Cd4Mn2Se3Te3 (Pm), -1.2% biaxial strain in the (001) plane | HSE06 | largest single-site spin moment (m<sub>max</sub>): 4.504 μ_B
CoGa2O4 (Fd-3m) | TASK | largest single-site spin moment (m<sub>max</sub>): 2.632 μ_B
Mn<sub>3</sub>Sr<sub>4</sub>F<sub>14</sub> (P-62m) | PBE+U | largest single-site spin moment (m<sub>max</sub>): 4.670 μ_B
V<sub>2</sub>Li<sub>3</sub>SbO<sub>6</sub> (C2/m) | r2SCAN | largest single-site spin moment (m<sub>max</sub>): 2.520 μ_B
CrAuO<sub>2</sub> (R-3m) | rSCAN (remark: not the ground state) | largest single-site spin moment (m<sub>max</sub>): 2.895 μ_B
Cu2MnTiS4 (I-42m) | PBEsol (remark: not the ground state) | largest single-site spin moment (m<sub>max</sub>): 3.986 μ_B
Mn<sub>3</sub>Ge (P6<sub>3</sub>/mmc) | AM05 | largest single-site spin moment (m<sub>max</sub>): 1.425 μ_B; vs experimental value: ordered moment = 2.2 μB (hexagonal, breathing kagome, for Mn, 10 K, polarized neutron diffraction)
Cs2KVF6 (R-3m) | r2SCAN | largest single-site spin moment (m<sub>max</sub>): 1.850 μ_B
cubic double perovskite WMnSr<sub>2</sub>O<sub>6</sub> (Fm-3m) | HSEsol | largest single-site spin moment (m<sub>max</sub>): 4.505 μ_B; vs experimental value: WMnSr2O6 (P21/c): ordered moment = 4.54 μB (for Mn, 2.4 K, neutron powder diffraction)
CrBa<sub>2</sub>SO<sub>6</sub> (I4/mmm) | r2SCAN | largest single-site spin moment (m<sub>max</sub>): 3.670 μ_B
V2InSe2O10 (P1) | PBE+U | largest single-site spin moment (m<sub>max</sub>): 1.880 μ_B
Fe<sub>3</sub>ScCa<sub>2</sub>O<sub>8</sub> (P4/mmm) | r2SCAN | largest single-site spin moment (m<sub>max</sub>): 3.910 μ_B
ZrMnO<sub>3</sub> (R-3) | r2SCAN | largest single-site spin moment (m<sub>max</sub>): 4.500 μ_B
HfMnO<sub>3</sub> (R-3) | PBE | largest single-site spin moment (m<sub>max</sub>): 4.443 μ_B
Ta<sub>2</sub>RuAlPb<sub>4</sub>O<sub>12</sub> (I4/mmm) | PBEsol | largest single-site spin moment (m<sub>max</sub>): 0.550 μ_B
Pd<sub>2</sub>CoFe (Fm-3m) | PBEsol | largest single-site spin moment (m<sub>max</sub>): 3.062 μ_B